| Formula | Space group | System | Method | Remark | Calculated VBM–CBM gap [eV] | experiment |
|---|---|---|---|---|---|---|
| tetragonal Au<sub>4</sub>NbMg<sub>3</sub> | P4/mmm | -1% biaxial strain in the (001) plane | HSE06 | - | 0.00 | - |
| tetragonal HgTe | P4<sub>2</sub>/mnm | - | AM05 | - | 0.00 | HgTe (F-43m): band gap = 0 eV (a semimetal, at an unstated temperature) |
| orthorhombic Pt<sub>3</sub>Ti<sub>2</sub> | Cmcm | on the lattice of Ti2Ni3 | vdW-DF | - | 0.00 | - |
| Sc2LiAgS4 | Ima2 | - | r2SCANh | - | 1.74 | - |
| monoclinic BiBa<sub>2</sub>Sb<sub>3</sub>Se<sub>8</sub> | Cm | - | PBEsol+D3 | - | 0.33 | - |
| B19 TiPt | Pmma | +4.5% uniaxial strain along [010] | PBEsol | - | 0.00 | - |
| CdHgOTe | P-4 | +1.5% biaxial strain in the (001) plane | MS-PBEl | - | 0.00 | - |
| triclinic C<sub>10</sub>H<sub>12</sub>Br<sub>2</sub>CuN<sub>4</sub>O<sub>2</sub> | P-1 | at 4 GPa | GW (G0W0 from r2SCAN) | - | 2.83 | - |
| tetragonal PtO | P4<sub>2</sub>/m | - | HSE06 | doubtful | 0.54 | PtO (phase not stated): band gap = 1.3 eV (anodic passive film on the metal) |
| monoclinic Ta<sub>4</sub>HfC<sub>3</sub>N | Cm | -0.5% uniaxial strain along [100] | r2SCAN | - | 0.00 | - |
| orthorhombic Zn<sub>3</sub>Hg<sub>2</sub>MgTe<sub>6</sub> | Pmm2 | at 2 GPa | AM05 | - | 0.61 | - |
| Z phase (CrTaN) | - | - | HSE06 | - | 0.00 | - |